First-principles data

Formula	Space group	Case	Functional	Calculated energy gap [eV]	measured
barium zirconium tin oxide Ba2ZrSnO6	#225	P = 4.5 GPa	HISS	7.2	BaZr0.5Sn0.5O3 (alloy, Pm-3m) at ambient pressure: band gap 4.2 eV (UV-vis diffuse reflectance at room temperature)